DFT results

optB88-vdW predicts that B20 RuGe (P213) has a V/N of 15.1 A^3/atom.

optB88-vdW predicts that Rh₂Cu₃ (I4/mmm, tetragonal) (under 4 GPa pressure) (remark: doubtful) has a magnetic moment of 0.12 μB per atom.

r²SCAN+D3(BJ) gives Al₂NP (R3m, rhombohedral) (-3.6% equibiaxial strain in (0001)) a strain energy of 32.06 meV atom⁻¹ and an average in-plane stress (tensile positive) of -9.444 GPa.

PBEsol predicts that InAl (Cmcm) has a lowest optical phonon frequency at Γ (imaginary shown as negative) of 31.02 cm⁻¹.

LDA gives SrMg₂AsP (P3m1, trigonal) (superlattice, 1/1 stacking) (remark: doubtful: it includes the strain energy of another functional's geometry) a formation enthalpy of -1.00 eV/atom.

HSE12s gives KGaSi (P63/mmc) a theoretical E_g^dir of 0.963 eV.

rev-vdW-DF2 predicts that Cu5Au (C2/m) has a density of states N(E) averaged over approximately E_F ± 0.2 eV of 0.295 states/eV per atom.

PET-OMat-S (machine-learned potential) gives In4Al2AsSb5 (P3m1) (+1% biaxial strain in the (0001) plane) (remark: without LO-TO splitting) a highest phonon wavenumber at q = 0 (without LO–TO splitting) of 301 cm⁻¹.

LDA gives MgHg₂S₃ (Cc, monoclinic) a theoretical E_g^dir of 0.502 eV.

PET-OMat-S (machine-learned potential) predicts that ordered Cs₀.₅Rb₀.₅LiS (P4mm, tetragonal) has a V/N of 25.7 A^3/atom.

LDA gives In₄N₂PAs (Pmm2, orthorhombic) a theoretical band-gap energy of 0.00 eV.

rSCAN predicts that Rb₂LuAgCl₆ (Fm3̄m, cubic) has a theoretical E_g^dir of 4.571 eV.

BEEF-vdW predicts that inverse Heusler Mn₂RuSn ((111) plane strained biaxially by -1.5%, remaining dimensions unchanged) has a density of states N(E) averaged over approximately E_F ± 0.2 eV of 1.053 states/eV per atom, a Fermi-surface average of v_F of 1.966 10⁵ m/s, a spin polarisation of the electronic states near the Fermi level of -52.76 % and a largest single-site spin moment (m_max) of 3.400 μ_B.

PBEsol predicts that Sr₂CuSi (R3m, rhombohedral) (remark: without LO-TO splitting) has a highest phonon wavenumber at q = 0 (without LO–TO splitting) of 273 cm⁻¹.

r2SCAN predicts that BaNiGe (Pnma, orthorhombic) has a calculated density of 5.658 g/cm3, an average distance from each atom to its closest neighbor of 2.592 Å, a lattice parameter a of 7.734 Å, a lattice parameter b of 4.193 Å, a lattice parameter c of 9.726 Å and an average distance from the Ni site to its 4 nearest neighbors of 2.386 Å. As measured, it has a = 5.969, b = 4.195, c = 11.993 Å (293 K, diffraction, on the paper's own axes).

SOGGA predicts that ordered MnFeHf₀.₅Zr₀.₅Si₂ (C222, orthorhombic) (+3.6% shear deformation between [010] and [001]) has a density of states N(E) averaged over approximately E_F ± 0.2 eV of 0.722 states/eV per atom, a spin polarisation of the electronic states near the Fermi level of -32.46 % and a largest single-site spin moment (m_max) of 2.281 μ_B.

r2SCAN gives V₅Mo₂ (R3̄m, rhombohedral) (at the lattice parameters of Nb₅Mo₂) (remark: without LO-TO splitting) a highest phonon wavenumber at q = 0 (without LO–TO splitting) of 201 cm⁻¹.

MACE-MPA-0 (machine-learned potential) predicts that VMo2Mn (F-43m) has a v_L (polycrystal) of 6.405 km s⁻¹, an isotropic aggregate V_S of 3.198 km s⁻¹ and a Debye characteristic temperature from elastic data of 442.9 K.

rev-vdW-DF2 gives V2W (I4/mmm) a V/N of 14.1 A^3/atom.

PBEsol predicts that zircon (ZrSiO₄) (+2% equibiaxial strain in (110)) has a V/N of 11.1 A^3/atom. In experiments on unstrained ZrSiO4 (I41/amd), the volume is 10.91 Å³/atom (diffraction).

HSE06 gives NiCuIn₄ (P4/mmm, tetragonal) (under 3 GPa pressure) (remark: without LO-TO splitting) a highest phonon wavenumber at q = 0 (without LO–TO splitting) of 202 cm⁻¹.

r²SCAN+D3(BJ) predicts that UNI (P4/nmm, tetragonal) has a magnetic moment of 0.67 μB per atom.

HSE06 gives Ca₄YScS₆ (C2/m, monoclinic) a V/N of 21.4 A^3/atom.

PBEsol gives MgZn3Te4 (P-43m) (-1.5% biaxial strain in the (110) plane) a static relative permittivity of 10.5.